Computed values

* CsPt3Tl (Cmcm): r²SCAN average volume per atom 29 Å3/atom
* HfNiBi (F-43m): r²SCAN average volume per atom 20 Å3/atom
* SiO2 (Fd-3m): HSE06 average volume per atom 17 Å3/atom [experimental value: volume = 15.04 Å³/atom (diffraction)]
* Sc2Al3Si2 (C2/m): PBE average volume per atom 17 Å3/atom
* RbPaSe3 (R-3m): PBEsol average volume per atom 34 Å3/atom
* GdRuAl4Ge2 (R-3m): r²SCAN average volume per atom 19 Å3/atom
* U5AlC3 (R-3m): r²SCAN average volume per atom 15 Å3/atom
* Ti2FeAl (Fm-3m): PBE average volume per atom 15 Å3/atom